Calculated properties

* orthorhombic Cs$_2$SnGeBr$_3$Cl$_3$ [Pmmm]: GGA-PBEsol cell length a 5.493 Å, unit cell dimension b 5.653 Å, lattice parameter c 10.70 Å, ρ 4.015 g/cm3, avg. NN distance r$_{NN}$ 2.926 Å
* HfRhSn [P-62m]: r²SCAN ρ 11.75 g/cm3, avg. NN distance r$_{NN}$ 2.720 Å, cell length a 6.806 Å, lattice parameter c 4.229 Å, average Sn-site bond length (9 nearest neighbors) 2.812 Å [measured: a = 7.318, c = 3.577 Å (Fe2P type)]
* hexagonal Mg$_4$As$_2$Te [P$\bar{6}$m2], constrained to the Mg$_4$As$_2$Se lattice: GGA-PBEsol avg. NN distance r$_{NN}$ 2.525 Å, average Te-site bond length (5 nearest neighbors) 2.714 Å
* trigonal B$_3$P$_2$As [P3m1]: GFN1-xTB (tight binding) volume 12.3 Å^3/atom
* cristobalite-type boron arsenate, (110) biaxial strain, ε = +3%: GGA-PBEsol lattice parameter c 7.013 Å, ρ 3.430 g/cm3, avg. NN distance r$_{NN}$ 1.517 Å, distance from boron to the closest atom in its first coordination shell 1.478 Å, largest B–ligand distance in the first coordination shell 1.478 Å, out-of-plane strain normal to (110) -1.920 % [measured: unstrained BAsO4 (I-4): density 3.64 g/cm³; unstrained BAsO4 (tetragonal, I-4): a = 4.459, c = 6.796 Å]
* C15 TaV$_2$ [Fd$\bar{3}$m]: GGA-PBE electronic DOS in a window of about ±0.2 eV centered on the Fermi energy 1.349 states/eV per atom, VRH shear modulus G 38.00 GPa, Young's modulus (Voigt–Reuss–Hill average) 107.1 GPa, second-order elastic constant C$_{11}$ 257.9 GPa, second-order elastic constant C$_{12}$ 166.3 GPa, second-order elastic constant C$_{44}$ 33.53 GPa [measured: shear modulus 47.8 GPa (10 K, resonant ultrasound spectroscopy); TaV2 (alloy, Im-3m): Young's modulus 143.8 GPa (295 K, resonant ultrasound spectroscopy)]
* δ-niobium(III) nitride: WC electronic DOS in a window of about ±0.2 eV centered on the Fermi energy 0.461 states/eV per atom, mean Fermi velocity ⟨v$_F$⟩ 8.495 10⁵ m/s
* Ta2Nb3N5 [R-3m]: PET-OMat-S (machine-learned potential) bulk elastic modulus 279 GPa
* Au2CdInSn [P-6m2]: SCAN (remark: doubtful: it includes the strain energy of another functional's geometry) formation energy -0.28 eV per atom
* hexagonal ZnGa$_2$GeO$_6$ [P$\bar{6}$m2]: LDA calculated E$_{gap}$ 0.00 eV
* ZrTiS2Se2, sheet, +1% uniaxial strain along a shortest lattice vector: r²SCAN electron affinity χ 5.47 eV
* tetragonal MnCuZnAl [P4mm], pressurized to 8 GPa: GGA-PBE cell length a 2.720 Å, lattice parameter c 6.744 Å, ρ 7.019 g/cm3, avg. NN distance r$_{NN}$ 2.548 Å
* cubic PdGeAs [F$\bar{4}$3m]: r²SCAN (remark: without LO-TO splitting) top zone-centre optical mode 161 cm⁻¹
* rhombohedral TiWMoC$_2$ [R3m]: r²SCAN electronic DOS in a window of about ±0.2 eV centered on the Fermi energy 0.662 states/eV per atom
* KNaPb7 [P3m1]: GGA-PBE electronic DOS in a window of about ±0.2 eV centered on the Fermi energy 0.581 states/eV per atom
* hexagonal PbBeS$_2$ [P$\bar{6}$m2]: PW91 (remark: doubtful: it includes the strain energy of another functional's geometry) formation energy -0.53 eV per atom
* TaNb2CN2 [C2/m], at 8 GPa: GGA-PBE largest C–ligand distance in the first coordination shell 2.189 Å, volumetric change -2.438 %
* paraelectric lithium metaniobate: HSE06@PBE calculated direct gap E$_g$,dir 4.606 eV [measured: LiNbO3 (R3c): smallest direct gap 4.0 eV (single crystal, 298 K, direct transition)]
* Ag2AuSn [Pmmn]: PET-OMat-S (machine-learned potential) lowest ω$_{opt}$(Γ) (< 0 if imaginary) 28.48 cm⁻¹
* Bi3N5 [Imm2]: LDA (remark: doubtful) electronic DOS in a window of about ±0.2 eV centered on the Fermi energy 0.227 states/eV per atom
* monoclinic ZrNbNi$_2$ [Pm]: r²SCAN cell length a 3.194 Å, unit cell dimension b 3.972 Å, lattice parameter c 5.118 Å, ρ 8.092 g/cm3, avg. NN distance r$_{NN}$ 2.568 Å, angle between the a and c axes of the conventional cell 107.7 deg
* monoclinic GeSiN$_2$O [P2$_1$], (001) biaxial strain, ε = -1.2%: GGA-PBE electron effective mass m* 0.43 m0
* rhombohedral ordered Sn$_{0.6}$Ge$_{0.2}$Si$_{0.2}$ [R3m], (0001) biaxial strain, ε = -3%: GFN1-xTB (tight binding) ΔE vs. the undeformed cell 13.74 meV atom⁻¹, average in-plane normal stress (+ tensile, − compressive) -2.416 GPa
* tetragonal NbP (niobium monophosphide) [I4$_1$md]: GGA-PBE cell length a 3.344 Å, lattice parameter c 11.46 Å, ρ 6.422 g/cm3, avg. NN distance r$_{NN}$ 2.544 Å [measured: a = 3.325, c = 11.38 Å (NbP type, room-temperature phase), density 6.54 g/cm³ (tetragonal, theoretical density)]